First-principles data

formula, space group, case, functional, remark, result, experimental value
Al12W2NbTi, I4/mmm, "neutral Al monovacancy (next to 8 Al, 1 Nb, 1 Ti and 2 W), 32-atom cell", DFT-PBEsol, -, mean radial shift ⟨Δr⟩ of the defect's first neighbours (negative if inward) -0.056 Å; maximum displacement of a host atom from its unrelaxed position 0.145 Å, -
In2SeS, R3m, "sheet, 4 layers", PBE+D3(BJ), -, mean distance to the closest neighbouring atom 2.593 Å; distance between the outermost atomic planes 29.77 Å; average layer spacing d_avg 8.166 Å, -
Pd2Si, P31m, -, DFT-PBE, -, electronic density of states near the Fermi level (within about 0.4 eV) 0.221 states/eV per atom, -
zinc-blende CdSe, F-43m, -, LAK, -, calculated largest spacing between adjacent energy levels near the Fermi level 1.576 eV; calculated E_LUMO − E_HOMO 1.576 eV, "band gap = 1.7 eV (sphalerite, 300 K, direct)"
BaIn2SiGe, I4mm, "neutral Ba-on-In antisite, 25-atom cell", DFT-PBEsol, -, electronic density of states near the Fermi level (within about 0.4 eV) 0.423 states/eV per atom, -
SnZrSr2O6, I4/m, -, DFT-PBE, -, static ε_r 28.7, -
monoclinic CsH2PO4, P21/m, -, DFT (r2SCAN), -, cell parameter a 4.918 Å; lattice constant b 6.295 Å; lattice constant c 7.883 Å; mass per unit volume 3.288 g/cm³; mean distance to the closest neighbouring atom 1.467 Å; lattice parameter β (conventional cell) 107.9 degrees, "a = 7.899, b = 6.325, c = 4.89 Å (200 K, experimental value quoted from Frazer et al., on the paper's own axes), density = 3.304 g/cm³ (298 K)"
B2 TiRu, -, "(110) facet, 6.5 Å film", r²SCAN+rVV10, doubtful: it includes the strain energy of another functional's geometry, surface formation energy 3.13 J/m2, -
SnSiO4, Pc, "B replacing Si, 1 in 4", revTPSS, -, calculated E_LUMO − E_HOMO 1.405 eV, -
Nb2PdS3Se3, Cm, -, rev-vdW-DF2, -, ΔH_f -0.86 eV/atom, -
In3Ni2, P-3m1, -, DFT-PBE, -, electronic density of states near the Fermi level (within about 0.2 eV) 0.351 states/eV per atom, -
ZrSiTe, P4/nmm, "(100) facet, 9.2 Å film", DFT-PBEsol, -, mean distance to the closest neighbouring atom 2.719 Å; film thickness measured between the outermost atomic centers 7.841 Å; shortest interatomic distance d_min 2.512 Å, -